Calculated properties

Within DFT (PBEsol), the (1 0 0) O$_{6}$SnSr$_{2}$Ti surface (I4/m, no. 87) (8.4 Å thin film) is found to have an electron affinity of 3.7 eV.

The (11-20) surface of LaLuCO (R3m) (5.3 Å film) was studied in revPBE+D3(BJ), where its electron affinity equals 2.1 eV.

A neutral aluminum vacancy (V$_\text{Al}$) in a sheet of aluminum chloride (32-atom host supercell) was studied in DFT (PBEsol), where its electron affinity equals 6.7 eV.

A 2D sheet of cadmium chloride (R$\bar{3}$m, no. 166) (N = 2 layers) was studied in DFT (PBE), where its electron affinity equals 4.3 eV.

A 2D sheet of AlB$_{3}$N$_{4}$ was studied in r2SCAN meta-GGA, where its electron affinity equals 1.2 eV.

Within r2SCAN meta-GGA, the (1 0 0) NbO$_{4}$W surface (P$\bar{4}$2$_{1}$m, no. 113) (9.9 Å thin film) is found to have an electron affinity of 5.1 eV.

Within DFT (PBE), the (100) surface of TiO2-II (Pbcn) (9.0 Å film) is found to have an electron affinity of 5.4 eV. When TiO2 (phase not stated) is measured, the electron affinity is 3.9 eV.

A 2D sheet of Br$_{4}$Cl$_{2}$Pb$_{3}$ was studied in DFT (PBE), where its electron affinity equals 4.3 eV.

Within DFT (PBEsol), the (1 1 0) chalcopyrite copper indium sulfide surface (I$\bar{4}$2d, no. 122) (5.8 Å thin film) is found to have an electron affinity of 4.3 eV. Measurements on CuInS2 (chalcopyrite, I-42d) find an electron affinity of 4.04 eV.

the (11$\bar{2}$0) ferroelectric lithium niobate surface (R3c, no. 161) (10.1 Å thin film) was studied in DFT-LDA, where its electron affinity equals 4.2 eV. Experiment gives LiNbO3 (R3c) an electron affinity of 1.5 eV.

Within HSE06+D3(BJ), the (10$\bar{1}$0) wurtzite aluminum nitride surface (10.8 Å thin film) is found to have an electron affinity of 2.6 eV. Experimentally, AlN (wurtzite, P63mc) has an electron affinity of 1.9 eV (298 K).

the (1 0 0) AgNaO$_{2}$ surface (C2/m, no. 12) (11.2 Å thin film) was studied in PBEsol+D3(BJ), where its electron affinity equals 4.9 eV.

A sheet of InGaS2 (P63mc) (2 layers) was studied in HSE06+D3(BJ) (remark: doubtful), where its electron affinity equals 4.5 eV.

Within DFT (PBEsol), the (11$\bar{2}$0) AsSbSnZn surface (R3m, no. 160) (4.3 Å thin film) is found to have an electron affinity of 4.3 eV.

Within DFT (PBEsol), the (11-20) surface of Li2NbBiO6 (R-3) (10.4 Å film) is found to have an electron affinity of 6.3 eV.

Within DFT-LDA, the (1 1 0) α-tin monosulfide surface (7.6 Å thin film) is found to have an electron affinity of 4.4 eV. When SnS (Pnma) is measured, the electron affinity is 3.65 eV (single crystal, 300 K, XPS and IPES).

A 2D sheet of epsilon-indium monoselenide (N = 3 layers) was studied in PBE+D3(BJ), where its electron affinity equals 4.7 eV. As measured, InSe (layered, R3m) has an electron affinity of 4.45 eV (few layers).

the (0 1 0) O$_{8}$PbSn$_{3}$ surface (Cmmm, no. 65) (10.3 Å thin film) was studied in DFT (PBEsol), where its electron affinity equals 6.9 eV.

the (1 1 0) rock-salt sodium chloride surface (9.9 Å thin film) was studied in DFT (PBEsol), where its electron affinity equals 1.9 eV. As measured, NaCl (Fm-3m) has an electron affinity of 0.5 eV.

The (010) surface of BaSrZn2O2S2 (Amm2) (3.9 Å film) was studied in DFT (PBE), where its electron affinity equals 1.5 eV.

the (1 1 0) rock-salt cesium chloride surface (Fm$\bar{3}$m, no. 225) (12.2 Å thin film) was studied in DFT (PBEsol), where its electron affinity equals 1.3 eV.

Within PBE+D3(BJ), a free-standing 2D crystal of CdTeMoO6 (P-421m, tetragonal) (1 monolayer) is found to have an electron affinity of 4.8 eV.

the (11$\bar{2}$0) GaIn$_{2}$N$_{3}$ surface (P3m1, no. 156) (3.4 Å thin film) was studied in DFT (PBE), where its electron affinity equals 4.1 eV.

Within optB86b-vdW, the (0 1 0) CHfK$_{4}$S$_{6}$ surface (Imm2, no. 44) (11.3 Å thin film) is found to have an electron affinity of 3.2 eV.

Within HSE06@PBE, the (0 1 0) AlGa$_{2}$N$_{3}$ surface (Imm2, no. 44) (9.5 Å thin film) is found to have an electron affinity of 3.4 eV.

The (001) surface of AlNO4 (P21) (7.9 Å film) was studied in PW91, where its electron affinity equals 6.5 eV.

Within r2SCAN meta-GGA, the (0 0 1) scheelite-type lead tungstate surface (14.9 Å thin film) is found to have an electron affinity of 3.8 eV.

Within r2SCAN meta-GGA, the (11$\bar{2}$0) GaInMgO$_{4}$ surface (R3m, no. 160) (8.4 Å thin film) is found to have an electron affinity of 3.9 eV.

Within r2SCAN+rVV10, the (11-20) surface of Y2ScGaN4 (R3m) (8.2 Å film) is found to have an electron affinity of 2.3 eV.

Within PBE+D3(BJ), a sheet of hexagonal GaTe (P63/mmc) (1 layer) is found to have an electron affinity of 3.8 eV.

Within r2SCAN meta-GGA, the (0 1 0) tantalum pentoxide surface (Cmmm, no. 65) (19.7 Å thin film) is found to have an electron affinity of 4.6 eV. In experiments on Ta2O5 (phase not stated), the electron affinity is 3.2 eV.

the (1 0 0) GaIn$_{3}$Te$_{4}$ surface (I$\bar{4}$2m, no. 121) (8.2 Å thin film) was studied in DFT-LDA, where its electron affinity equals 4.7 eV.